Computed values

Experiment gives MnCO3 (R-3c) a formation enthalpy of -212 kcal/mol (298 K, precipitated). At the PBE+D3 level, rhodochrosite (MnCO3) (remark: D3 may have made this false) shows a formation energy of -1.49 eV/atom.

At the B3LYP level, CsGdCdSe3 (space group Cmcm) (remark: in its own antiferromagnetic order) shows a magnetic moment of 0.00 μB/atom.

According to HSE06, defect chalcopyrite In2HgTe4 has a formation energy of -0.43 eV/atom.

In experiments on Ni (Fm-3m), the longitudinal speed of sound is 6040 m/s (298 K), the transverse speed of sound is 2960 m/s, or 2.96 km/s (from measured elastic properties) and the Debye temperature is 375 K (fcc, mean value). According to BLYP, Ni (space group Fm-3m, #225) has a longitudinal speed of sound of 5.63 km/s, a transverse speed of sound of 2.97 km/s and a Debye temperature of 435 K.

Experiment gives CoSb2O6 (P42/mnm) a = 4.64, c = 9.25 Å (trirutile). According to vdW-DF-cx, CoSb2O6 (space group P42/mnm, #136) has a lattice constant a of 4.670 Å and a lattice constant c of 9.421 Å.

Measurements on NdB6 (Pm-3m) find a C44 of 59 GPa (single crystal, 200 K, ultrasonic). According to revTPSS, NdB6 (space group Pm-3m, #221) has an elastic constant C33 of 481 GPa, an elastic constant C44 of 70.3 GPa and an elastic constant C66 of 70.3 GPa.

At the r²SCAN0 level, MoBr3 (space group Pmmn, #59) shows a theoretical band gap of 4.44 eV.

When PdSe2 (Pbca) is measured, the highest zone-centre phonon is 271.5 cm⁻¹ (orthorhombic puckered pentagonal layered, 300 K, Raman). According to PBE, orthorhombic PdSe2 (space group Pbca) (remark: without LO-TO splitting) has a highest zone-center phonon of 253 cm-1.

According to RPBE, Fe2P-type Pt2Ge (space group P-62m, #189) has a volume of 16.2 Å³/atom.

Experimentally, BiAgP2S6 (P-1) has a band gap of 1.7 eV (powder, 295 K, diffuse reflectance). At the evGW0 level, BiAgP2S6 (space group P-1, #2) (using the r2SCAN-rVV10 relaxed structure) shows a theoretical least direct gap of 2.43 eV.

Experimentally, CuLaO2 (R-3m) has a = 3.833, c = 17.092 Å (delafossite). At the optB88-vdW level, delafossite CuLaO2 (space group R-3m, #166) shows a lattice constant a of 3.849 Å and a lattice constant c of 17.048 Å.

According to PBE+D3, eulytine (Bi4Si3O12) has an elastic constant C33 of 143 GPa, an elastic constant C44 of 49.8 GPa and an elastic constant C66 of 49.8 GPa.